crystal & symmetry & system & measured & method & remark & atomic volume [Å^3/atom] \\
\hline
GaSrB$_{2}$O$_{6}$ & R-3, No. 148 & - & - & r2SCAN+D4 & - & 11.2 \\
BaGa5 & P6/mmm & - & - & LDA & - & 21.1 \\
In$_{3}$BAsSb$_{3}$ & R3m, No. 160 & - & - & r²SCAN & - & 29.2 \\
ordered In$_{0.5}$Ga$_{0.5}$As$_{0.75}$Sb$_{0.25}$ & P3m1, No. 156 & - & - & PET-OMAD-S (machine-learned potential) & - & 26.9 \\
CdCN2 & I-42d & - & CdCN2 (R-3m): volume = 13.10 Å³/atom (diffraction) & PET-OMat-S (machine-learned potential) & - & 17.5 \\
ZnSiN$_{2}$ & R-3m, No. 166 & +1% uniaxial strain along [11-20] & - & r²SCAN & - & 8.6 \\
delafossite AgAlO2 & R-3m & +0.5% biaxial strain in the (0001) plane & unstrained AgAlO2 (P63/mmc): volume = 11.09 Å³/atom (diffraction) & GGA-PBEsol & - & 11.0 \\
LiHTe & P2$_{1}$/m, No. 11 & - & - & r2SCAN50+SOC & doubtful: it relaxed to a cell whose proportions differ from the given one's by over 8% & 21.0 \\